Calculated properties

## aluminum monoselenide (AlSe) [No. 12]
r2SCAN+D3(BJ) results
total energy with respect to the R3m structure: 59.91 meV per atom

## InAl₃P₃Sb [No. 156]
r2SCAN+rVV10 results
V/N: 23.7 Å3/atom

## NaAg₃TiSe₄ [No. 215]
PET-OMAD-S (machine-learned potential) results
polycrystalline longitudinal sound velocity: 3.071 km/s
isotropic aggregate V_S: 1.393 km/s
Debye temperature (elastic): 157.9 K

## Ti₄PdInC₂ [No. 187]
r2SCAN meta-GGA results
crystal density: 6.462 g/cm^3
⟨d_NN⟩: 2.305 Å
unit-cell edge length a: 3.075 Å
c lattice constant: 13.71 Å
mean distance between the palladium site and the 12 closest atoms: 2.915 Å

## NaLaScNbO₆ [No. 146]
MACE-MPA-0 (machine-learned potential) results
elastic stiffness coefficient c44: 35.61 GPa
highest zone-center phonon frequency of the computed cell: 678.1 cm^-1
VRH Poisson's ratio: 0.289
polycrystalline longitudinal sound velocity: 5.532 km/s
isotropic aggregate V_S: 3.015 km/s
Debye temperature (elastic): 414.6 K

## TiWCu [No. 129]
r2SCAN meta-GGA results
formation energy: -0.13 eV/atom

## Li₃NbSe₃Te [No. 160]
HISS results
calculated minimum direct energy gap: 3.403 eV

## SiC [P3m1], +3% biaxial strain in the (11-20) plane
DFT-LDA results
V/N: 10.8 Å3/atom
measured: unstrained SiC (51-layer polytype, R3m): volume 10.34 Å³/atom (diffraction)

## Pd4Zn3Al [I4/mmm]
r2SCAN meta-GGA results
DOS within ~0.2 eV of E_F: 0.345 states/eV per atom

## V₄LiCuC₂ [No. 187]
SOGGA11 results
DOS within ~0.2 eV of E_F: 0.856 states/eV per atom

## LuNbS4 [P2/c]
DFT (PBEsol) results
V/N: 20.4 Å3/atom

## Pd₃Mg [No. 166]
DFT (PBEsol) results
DOS within ~0.4 eV of E_F: 0.835 states/eV per atom
highest zone-center phonon frequency of the computed cell: 267.6 cm^-1

## Pt₂S₃Te [No. 156], +3% biaxial strain in the (0001) plane, other dimensions held
rVV10 results
calculated band gap: 0.00 eV

## Ti₃Au [No. 123], +2% biaxial strain in the (001) plane
r2SCAN meta-GGA results
out-of-plane strain normal to (001): -3.479 %

## RbLiCl₂ [No. 129]
r2SCAN+D3(BJ) results
remark: without LO-TO splitting
highest phonon wavenumber at q = 0 (without LO–TO splitting): 408 cm^-1

## GaAlBP₃ [No. 44], on the lattice of GaAlBAs3
HSE06 hybrid DFT results
calculated band gap: 1.84 eV